Q: What does r²SCAN give for Ga<sub>2</sub>Al<sub>2</sub>SnO<sub>8</sub> in C2/m ((100) plane strained biaxially by +2%)?
A: The lattice parameter a is 11.80 Å, the unit-cell parameter b is 3.116 Å, the lattice parameter c is 9.656 Å, the mass per unit volume is 4.965 g cm⁻³, the average distance from each atom to its closest neighbor is 1.854 Å and the shortest Ga nearest-neighbour distance is 1.946 Å.

Q: What does HSE06 give for LaB<sub>3</sub>O<sub>6</sub> in C2?
A: The theoretical electronic band gap is 6.77 eV.

Task: estimate the GFN1-xTB (tight binding) result for w-BN in P63mc (-1.5% biaxial strain in the (0001) plane) (remark: without LO-TO splitting).
Answer: ω<sub>max</sub>(Γ) 1068 1/cm
As measured, unstrained BN (hexagonal, AA' stacking, P63/mmc) has a highest zone-centre phonon of 1366 cm⁻¹ (Raman spectroscopy).

Q: What does optB88-vdW give for ordered Ge<sub>0.5</sub>Sn<sub>0.5</sub>SSe in P3m1?
A: The theoretical electronic band gap is 0.24 eV.